* Na₃InP₂ in #72: DSH calculated direct band gap 1.793 eV; vs experimental value: Na3InP2 (P21/c): band gap = 1.37 eV (powder, UV-Vis reflectance)
* AgMg₂GaO₄ in #121, +3.38% shear strain between [001] and [100]: DD-PBE0 calculated direct band gap 3.817 eV